Computed values

LDA predicts that β-cristobalite SiO2 (I-42d) (+0.8% biaxial strain parallel to (001)) has an average volume per atom of 15 Å^3/atom. In experiments on unstrained SiO2 (P3221), the volume is 12.56 Å³/atom (diffraction).
N12 predicts that Hg4 Mg1 Se2 Te3 (I-4m2) has a ΔHf of -0.2 eV per atom.
non-SCC DFTB (tight binding) predicts that gamma-Si3N4 (Fd-3m) (+3% biaxial strain in the (111) plane, other dimensions held) has a strain energy per atom of 21.34 meV atom⁻¹ and an average in-plane normal stress (+ tensile, − compressive) of 11.71 GPa.
r2SCAN predicts that ZrAg2In4 (P4/mmm) has an average volume per atom of 22 Å^3/atom.
PBEsol gives Ca2 Ga1 In3 Te8 (Pm) a frequency of the lowest Γ-point optical mode (negative values denote imaginary frequencies) of 28.03 cm-1.
Stillinger-Weber (force field) gives CdHg2Zn3S6 (Pmm2) (remark: without LO-TO splitting) a highest optical phonon frequency at Γ of 449 cm-1.
PBEsol gives Hg4 S3 Te1 (R3m) (fixed Cd4S3Te cell) (remark: without LO-TO splitting) a highest optical phonon frequency at Γ of 282 cm-1.
N12 predicts that NaYRuH6 (F-43m) has an ε(0) of 12.
PBEsol gives TaNbSi2C4 (P3m1) a compression modulus of 210 GPa.
TASK predicts that VFeCoSi (F-43m) (remark: doubtful) has a density of states N(E) averaged over approximately EF ± 0.2 eV of 0.345 states/eV per atom, an average Fermi velocity of 2.519 10⁵ m/s, a spin polarization near EF of 52.07 % and a maximum site-projected spin moment of 1.479 μ_B.
PBEsol predicts that Cd3 Mn1 O4 (Pmmm) (remark: not the ground state) has a ΔHf of -1.1 eV per atom.
PBEsol gives Si2GeSn (P3m1) (-1% biaxial strain in the (10-10) plane) an average volume per atom of 24 Å^3/atom.